Computed values

compound  symmetry  case  functional  remark  result  observed
Fe2Ni  Fd-3m  -  WC  -  density of states within about 0.2 eV of the Fermi level 0.873 states/eV per atom; spin polarisation near the Fermi level -32.55 %; largest spin moment on one atom 1.944 μB  -
BaSrZrTiO6  Pmmm  -2.4% uniaxial strain along [010], other dimensions held  CHGNet 0.3.0 (machine-learned potential)  -  energy relative to the unstrained cell 6.827 meV/atom; uniaxial stress, positive in tension -6.771 GPa  -
B82 Ni2In  -  at 4 gigapascals  r²SCAN  doubtful  density of states within about 0.2 eV of the Fermi level 0.598 states/eV per atom  -
BaCd2P2  P-3m1, no. 164  (0001)-plane biaxial strain: -2.4%, cell clamped out of plane  PBE  -  computed smallest direct gap 0.869 eV  unstrained BaCd2P2 (P-3m1): band gap 1.46 eV (powder, photoluminescence)
ZrSi3C2Ge2  Pm, no. 6  -  PET-OMat-S (machine-learned potential)  -  lowest optical phonon at the zone centre (negative if imaginary) 59.28 cm⁻¹  -
Nb3Al5  Pmmm, no. 47  -  PET-OMAD-S (machine-learned potential)  -  formation energy -0.33 eV per atom  -
SnSi2O6  C222, no. 21  -  LDA  doubtful  hole mass (harmonic mean over directions) 1.933 m_e  -
nickel(II) sulfide  Fm-3m, no. 225  uniaxial strain ∥ [111]: +1.5%  PBE  -  volume 13.3 Å³ per atom  unstrained NiS (R3m): volume 14.02 Å³/atom (diffraction)
SnGe2Te3  P-3m1, no. 164  -  SevenNet-l3i5 (machine-learned potential)  -  formation energy -0.14 eV per atom  -
Ga7As3PSb3  P1  -  HSE06+D3(BJ)  -  computed smallest direct gap 0.852 eV  -
Ga2SeTe2  -  two-dimensional structure  PBEsol  -  density of states within about 0.2 eV of the Fermi level 0.384 states/eV per atom  -
NaAlSiO4  P63, no. 173  -  PBE  -  volume 14.5 Å³ per atom  NaAlSiO4 (P32): volume 13.44 Å³/atom (300 K, diffraction)
YCuTe2  P3m1, no. 156  (10-10) in-plane biaxial strain of +1.2%  PBEsol  without LO-TO splitting  highest zone-center phonon frequency 181 cm⁻¹  -
Tm2Co6Ge3  P-62m, no. 189  -  PBE  -  volume 14.9 Å³ per atom  -
NiAg  R-3m, no. 166  -  MACE-MPA-0 (machine-learned potential)  without LO-TO splitting  highest zone-center phonon frequency 211 cm⁻¹  -
B4PN3  P-43m, no. 215  -  r²SCAN  -  volume 7.3 Å³ per atom  -
ZrPdSn  F-43m, no. 216  -  r²SCAN  -  volume 21.5 Å³ per atom  volume 21.05 Å³/atom (diffraction)
Ba2Fe4S3Se3  Amm2  -  PBEsol  doubtful  longest distance from S to its first shell of neighbours 2.151 Å  -
InGaAl2O6  R3  -  SevenNet-l3i5+D3(BJ) (machine-learned potential)  -  volume 9.9 Å³ per atom  -
Ga3As2Sb  Cm, no. 8  uniaxial strain ∥ [001]: +1.6%  PBE  -  volume 26.2 Å³ per atom  -
AlB4N5  R3m, no. 160  -  PBEsol  -  lattice constant a 2.665 Å; lattice constant c 32.89 Å; density 3.453 g/cm³; mean distance to the nearest neighbour 1.569 Å; shortest distance from N to its first shell of neighbours 1.525 Å; longest distance from N to its first shell of neighbours 1.627 Å  -
L12 MnNi3  Pm-3m, no. 221  -  PBE  -  density of states within about 0.2 eV of the Fermi level 1.008 states/eV per atom; spin polarisation near the Fermi level 0.69 %; shear modulus (Hill average) 90.19 GPa; Young's modulus (Hill average) 230.1 GPa; elastic constant C11 240.1 GPa; elastic constant C12 136.4 GPa  -
RuCo2NiSi8  P4/mmm, no. 123  at 4 gigapascals  PBEsol  -  lattice constant a 5.319 Å; lattice constant c 5.475 Å; density 5.386 g/cm³; mean distance to the nearest neighbour 2.302 Å; shortest distance from Co to its first shell of neighbours 2.290 Å; longest distance from Co to its first shell of neighbours 2.290 Å  -
TiNbAlC  P-3m1, no. 164  -  LDA  -  density of states within about 0.2 eV of the Fermi level 0.307 states/eV per atom  -
InAlO3  C2/m  -  PBE  -  volume 12.2 Å³ per atom  -
Bi2Te2S  -  sheet, +1.2% uniaxial strain along a shortest lattice vector  PBE  -  lowest optical phonon at the zone centre (negative if imaginary) 32.65 cm⁻¹  -
LaCoAl2  Cmmm, no. 65  (001) in-plane biaxial strain of +3%  PBE  -  longest distance from Al to its first shell of neighbours 2.696 Å; strain normal to the (001) plane -4.776 %  -
Co2NiCu2  R3m, no. 160  -  MACE-MPA-0 (machine-learned potential)  -  elastic constant C44 63.69 GPa  -
alpha-cobalt  -  -  PBE  -  net magnetic moment 1.57 μB per atom  saturation moment per atom 1.71 μB (hexagonal, low temperature)
SnHfSiO6  P1, no. 1  -  PBEsol  -  hole mass (harmonic mean over directions) 3.760 m_e  -
ordered Ge0.5Si0.5O2  Cmmm, no. 65  -  HSE06@PBE  -  computed band gap 4.63 eV  -
bütschliite K2CaC2O6  -  (0001)-plane biaxial strain: +3%, cell clamped out of plane  r²SCAN  -  mean electron effective mass 0.70 electron masses  -